1. (H3O)LiSO4 (R3): r²SCAN net magnetization 0.00 μB/atom
2. CaFeN2 (I-42d): r²SCAN cell volume per atom 12.4 Å3/atom
3. ThCO4 (I4_1/amd): r²SCAN, from the elastic constants compressional wave speed in the polycrystal 5.74 km s⁻¹, shear-wave speed in the polycrystal 2.64 km s⁻¹, Debye characteristic temperature from elastic data 363 K
4. LiCaOsH6 (I-4m2): r²SCAN enthalpy of formation -0.34 eV/atom
5. BiSbCl4 (P1): HSE06 calculated band gap 2.02 eV
6. YbTiN2 (R-3m): PET-OMat, quasi-harmonic to first order (on a structure that the potential relaxed and DFT didn't) average linear thermal expansion coefficient at 300 K (machine-learning potential) 8.9 ppm/°C, average coefficient of linear thermal expansion between 300 and 1000 K from a machine-learned interatomic potential 10.2 ppm/°C, thermodynamic Grüneisen parameter at 300 K computed with a machine-learned interatomic potential 1.91, αa(300 K) from a machine-learned interatomic potential 9.3 ppm/°C, linear thermal expansivity parallel to b at T = 300 K (machine-learned force field) 9.3 ppm/°C, axial thermal expansivity (1/c)(dc/dT) at 300 K from an ML potential 8.1 ppm/°C
7. BGGSe (P1): HSE06 calculated band gap 2.86 eV; vs lab value: BaGa2GeSe6 (alloy, R3): band gap = 2.22 eV
8. LiZnI7 (P1): r²SCAN (remark: without LO-TO splitting) maximum zone-center phonon frequency (no LO-TO splitting) 255 cm⁻¹
9. MnCr2Se4 (C2/m): r²SCAN enthalpy of formation -0.86 eV/atom
10. Ba2UO2I2F4 (I4/mmm): r²SCAN calculated Kane energy parameter of the lowest vertical band-to-band transition 0.00 eV
11. monoclinic silicon arsenide: r²SCAN+rVV10 enthalpy of formation -0.11 eV/atom
12. diindium pentatelluride(I) (Cc): r²SCAN+rVV10 cell volume per atom 35.1 Å3/atom; vs lab value: In2Te5 (C2/c): volume = 35.19 Å³/atom (diffraction)
13. Li4ScH3O2 (R-3m): r²SCAN+rVV10 density 1.91 g/cc, E_hull (compound itself excluded from the hull) 41 meV/atom, cohesive energy Ec 3.91 eV/atom
14. Ti5B4N3 (P-3m1): r²SCAN cell volume per atom 9.0 Å3/atom
15. Al3BC3 (P6_3/mmc): r²SCAN+rVV10 density 2.68 g/cc, E_hull (compound itself excluded from the hull) 6 meV/atom, cohesive energy Ec 6.02 eV/atom; vs lab value: Al3BC3 (phase not stated): density = 2.58 g/cm³ (ceramic)
16. SrB2H6 (R3m): r²SCAN+rVV10 cell volume per atom 10.2 Å3/atom
17. AgScS2 (R-3m): r²SCAN cell volume per atom 19.4 Å3/atom
18. KNbS2 (P6_3/mmc): r²SCAN density 4.04 g/cc, E_hull (compound itself excluded from the hull) -5 meV/atom, cohesive energy Ec 4.69 eV/atom
19. 6H hexagonal perovskite Ba3SrTa2O9, gap: HSE06, wavelength: 589, thickness: 500: r²SCAN+rVV10 calculated Kane energy parameter of the lowest vertical band-to-band transition 0.00 eV
20. ClO3F (R3m): r²SCAN+rVV10 net magnetization 0.00 μB/atom
21. WSI (F-43m): r²SCAN density 8.01 g/cc, E_hull (compound itself excluded from the hull) 76 meV/atom, cohesive energy Ec 4.57 eV/atom
22. Na2HfSe3 (C2/c): r²SCAN+rVV10 net magnetization 0.00 μB/atom
23. NbO (Fm-3m): r²SCAN net magnetization 0.00 μB/atom
24. zinc(II) selenide: DD-r²SCANH with spin-orbit coupling calculated band gap 2.59 eV; vs lab value: band gap = 2.6 eV (0 K)
25. Sn(NH3)2Br2 (Imm2): r²SCAN+rVV10 cell volume per atom 14.9 Å3/atom
26. RbTl3Br4 (Pm-3m): an optimally tuned hybrid (PBE-based) tuned short-range Hartree–Fock exchange fraction 43.8 %, ⟨r²⟩ − ⟨r⟩² of the Wannier function used for tuning 3.53 Å²
27. NbSBr (R3m): r²SCAN+D4 density 5.40 g/cc, E_hull (compound itself excluded from the hull) 101 meV/atom
28. ScIBr (C2/m), spin polarisation off: r²SCAN+rVV10 calculated band gap 0.00 eV
29. BaCu2Al (R-3m): r²SCAN, with faces that PET-OMat relaxed and DFT didn't formation energy of a 5 nm nanoparticle (slabs relaxed with an MLIP only) -0.102 eV/atom
30. Na2CuGaP2 (Pmmn): r²SCAN+rVV10 with independent particles and HSE06's gap, where absorption reaches 1 per μm (remark: by direct transitions alone, 0.11 eV above the indirect gap) threshold energy hν for an absorption coefficient of 1 per micron 0.94 eV
31. La2I (P-3m1): PBEsol cell volume per atom 35.0 Å3/atom
32. Ra2HfO4 (I4/mmm): HSE06 net magnetization 0.00 μB/atom